Computed values

When Pd₃Ca₂Sb₄ [#139] is calculated with r2SCAN+SOC, the density of states within about 0.4 eV of the Fermi level is 0.380 states/eV per atom.
When Zn₂₀S₄TeSe₁₅ [#1] is calculated with HSE06 hybrid DFT, the computed widest gap near the Fermi level is 2.420 eV and the computed gap between filled and empty levels is 2.420 eV.
We ran DFT (PBEsol) on substitutional silver on the palladium site (Ag_Pd) (next to 12 Cu) in Cu₇Pd₃ [#2] (1 out of 9) and found that its density of states within about 0.4 eV of the Fermi level is 0.355 states/eV per atom.
We ran DFT (PBEsol) on Pd₄PtTa₂ (100) [#12] (t_film = 8.9 Å) and found that its work function is 4.59 eV.
We ran r2SCAN meta-GGA on a neutral gallium monovacancy (V_Ga) in GaYF₆ [#225] (32-atom supercell, referenced to the pure elements) and found that its formation energy is 16.58 eV.
We ran vdW-DF on W₂Ti₂CN [#119] and found that its density of states within about 0.2 eV of the Fermi level is 0.744 states/eV per atom.
When the (110) surface of BaSr3Pd [Cmc21] (22.2 Å film) is calculated with PET-MAD-S 1.6 (machine-learned potential), the surface energy is 0.50 J/m2.
When substitutional gallium on the silicon site (Ga_Si) (9-fold site) in RuScSi [#189] (1 out of 9) is calculated with PET-MAD-S 1.6 (machine-learned potential), the substitution energy is 0.59 eV.
We ran HISS on Sc₂GeTe [#166] and found that its density of states within about 0.4 eV of the Fermi level is 0.086 states/eV per atom.
We ran HSE06 hybrid DFT on substitutional molybdenum on the vanadium site (Mo_V) (site 2 of 4) in V₄Ta₃HfC₈ [#6] (1 out of 8) and found that its density of states within about 0.4 eV of the Fermi level is 0.313 states/eV per atom.
We ran r2SCAN meta-GGA on Zn₃Au₄Sc [#123] and found that its density of states within about 0.4 eV of the Fermi level is 0.342 states/eV per atom.
We ran r2SCAN meta-GGA on HgCdBeS₃ (112̄0) [#156] (t_film = 7.8 Å) and found that its electron affinity is 4.14 eV.
When MoGe2 [P6222] is calculated with PET-OMat-S (machine-learned potential), the volume is 15.4 Å³/atom. Measurements on MoGe2 (Pnma) find a volume of 15.65 Å³/atom (diffraction).
We ran r2SCAN meta-GGA on a neutral B-on-Al antisite in Ti3AlB4 [Pmmm] (32-atom cell) and found that its density of states within about 0.4 eV of the Fermi level is 0.390 states/eV per atom.
We ran vdW-DF-cx on Au₂RuO₅ [#107] and found that its density of states within about 0.4 eV of the Fermi level is 0.316 states/eV per atom.
We ran HISS on Ga₃FeNb₂ (101̄0) [#194] (t_film = 8.7 Å) (remark: doubtful: it includes the strain energy of another functional's geometry) and found that its surface energy is 1.82 J/m2.